SevenNet-l3i5 (machine-learned potential) run on VMo2Si6 in Fmmm, orthorhombic finished: shear modulus (Hill average) = 84.79 GPa, Young's modulus (Hill average) = 223.0 GPa
EAM (force field) run on CoNiCu2 in R-3m, rhombohedral finished: bulk modulus = 142 GPa
GGA-PBEsol run on Cu3Au-type ZnPt3 (remark: doubtful: it includes the strain energy of another functional's geometry) finished: formation energy = -0.30 eV per atom
PW91 run on ordered Ge0.9Si0.1 in R3m, rhombohedral finished: computed band gap = 0.36 eV
GGA-PBEsol run on ordered InP0.5As0.5 in P3m1, trigonal, +3% biaxial (0001) strain at constant perpendicular cell length (remark: without LO-TO splitting) finished: highest zone-center phonon frequency = 300 cm⁻¹
PBE0@PBE run on MoS2, two-dimensional (2D) nanosheet finished: computed smallest direct gap = 2.987 eV
MACE-MPA-0+D3(BJ) (machine-learned potential) run on InGaO2 in R3m finished: formation energy = -1.32 eV per atom
GGA-PBEsol run on Ga4PAs2Sb in P1, triclinic finished: lattice constant a = 4.041 Å, lattice constant b = 7.002 Å, lattice constant c = 7.014 Å, density = 5.160 g/cm³, mean distance to the nearest neighbour = 2.424 Å
GGA-PBEsol run on TiMoS3Te in P3m1, trigonal, in the unit cell of ZrMoS3Te finished: density of states within about 0.2 eV of the Fermi level = 0.560 states/eV per atom
r²SCAN run on Au2Pb in Fd-3m, +2% biaxial strain in the (001) plane finished: volume = 21.9 Å³ per atom [measured: unstrained Au2Pb (Fd-3m): volume = 20.75 Å³/atom (diffraction)]
GGA-PBE run on Pb2ZnS3 in I4/mmm, tetragonal finished: density = 6.408 g/cm³, mean distance to the nearest neighbour = 2.499 Å, lattice constant a = 4.180 Å, lattice constant c = 17.08 Å, mean distance from the S site to its first shell of neighbours = 2.727 Å
GGA-PBEsol run on Ga2AlP3 in P3m1, trigonal finished: lowest optical phonon at the zone centre (negative if imaginary) = 70.54 cm⁻¹, mean electronic relative permittivity = 9.851, long-wavelength refractive index (mean over directions) = 3.139
SevenNet-0 (machine-learned potential) run on Na3ClI2 in P-3m1, trigonal finished: volume = 30.5 Å³ per atom
GGA-PBE run on CdSn4SSe4 in Imm2, orthorhombic, in the unit cell of CdZn4SSe4 finished: mean distance to the nearest neighbour = 2.662 Å, mean distance from the Sn site to its 4 nearest neighbours = 2.781 Å
r²SCAN run on K2TaNbO6 in Amm2 finished: lattice constant a = 3.987 Å, lattice constant b = 7.975 Å, lattice constant c = 8.086 Å, density = 5.788 g/cm³
LDA (VWN) run on ordered In0.5Al0.5N in P3m1, trigonal, P3m1 site ordering, fraction of unlike pairs = 12% (remark: doubtful: it includes the strain energy of another functional's geometry) finished: energy relative to the P3m1 order with 25% unlike pairs = 0.216 meV/atom
MACE-MPA-0 (machine-learned potential) run on rhombohedral perovskite BiAlO3, initial structure: P1 finished: energy relative to the Pm-3m structure = -74.63 meV/atom
HSE06@PBE run on La3ReO8 in Cmcm, orthorhombic, shear strain of +1.12% between the [010] and [100] directions finished: computed band gap = 3.42 eV
GGA-PBEsol run on arsenopyrite-type RuSbS, uniaxial [010] strain of +0.75% finished: hole mass (harmonic mean over directions) = 0.596 m_e, energy relative to the unstrained cell = 0.862 meV/atom, uniaxial stress, positive in tension = 2.138 GPa
HSE06@PBE run on InGa2AlO6 in R3 finished: computed smallest direct gap = 4.426 eV
LDA+U run on AuSe2NbO7 in Cmcm, orthorhombic (remark: doubtful) finished: mean electron effective mass = 0.65 electron masses
HSE03 run on Ga3NPAs in P3m1, trigonal finished: computed band gap = 0.00 eV
GGA-PBEsol run on CaMgGe in F-43m, cubic finished: lattice constant a = 6.712 Å, density = 3.009 g/cm³, mean distance to the nearest neighbour = 2.906 Å, shortest distance from Mg to its first shell of neighbours = 2.906 Å, longest distance from Mg to its first shell of neighbours = 2.906 Å
rigid-ion Morse (force field) run on Ba2ZrTiO6 in P4/mmm, tetragonal, (001) in-plane biaxial strain of -0.75% finished: volume = 13.6 Å³ per atom